{"formula": "skutterudite Sn3Ir2S3", "sg": "R-3", "xc": "HSE06", "calculated band gap [eV]": 1.31}
{"formula": "K4P2O7", "sg": "P63/mmc", "xc": "HSE06", "calculated band gap [eV]": 5.44}
{"formula": "Ni7O8", "sg": "Fm-3m", "xc": "r²SCAN+U", "calculated band gap [eV]": 1.45}
{"formula": "KNb3O8 (potassium triniobate)", "sg": "P21/c", "xc": "r2SCAN", "calculated band gap [eV]": 3.44, "experiment": "KNb3O8 (Cmcm): optical gap 3.06 eV (solid-state synthesis, photocatalyst powder)"}
{"formula": "tetragonal strontium magnesium tungstate", "xc": "evGW0", "calculated band gap [eV]": 5.44, "experiment": "optical gap 3.6 eV (at room temperature, from the onset of optical absorption)"}
{"formula": "Ag3O4Y", "sg": "Pm-3n", "xc": "HSE06", "calculated band gap [eV]": 0.00}
{"formula": "AgInSSe", "sg": "I212121", "xc": "r²SCAN+rVV10", "calculated band gap [eV]": 0.60}
{"formula": "AlO6TeY", "sg": "P-31c", "xc": "HSE06", "calculated band gap [eV]": 5.64}